DFT results

| crystal | symmetry | case | theory | result | measured |
|---|---|---|---|---|---|
| rhombohedral ZnInGaO4 (IGZO) | R3m | oxygen diffusion via vacancies, ion charge: -2, path: the easiest | r²SCAN on a learned potential's paths | migration barrier 1.50 eV | - |
| γ-BIBO | P21/c | lead incorporated on the bismuth sublattice (Pb(Bi)) | r²SCAN with HSE06 band edges | zero phonon line (electron capture at charge 0) 3.81 eV; relaxation energy (electron capture at charge 0) 0.69 eV; mean phonon energy (electron capture at charge 0) 81 meV; lower bound on the Huang Rhys factor (electron capture at charge 0) 8.6; classical barrier to nonradiative capture (electron capture at charge 0) 3.49 eV; emission peak if radiative (electron capture at charge 0) 3.11 eV | - |
| YF3 | Pnma | S migration by the interstitial mechanism, orthorhombic, charge +2 | hybrid DFT (HSE06) | migration barrier (along [0 1 0]) 0.98 eV | - |
| rhombohedral TaS2 (tantalum disulphide) | R-3m | (0001) surface plane, outermost layer S, subsurface Ta, S and S | r²SCAN+rVV10 | work function 5.19 eV | TaS2 (P63/mmc): work function 5.6 eV |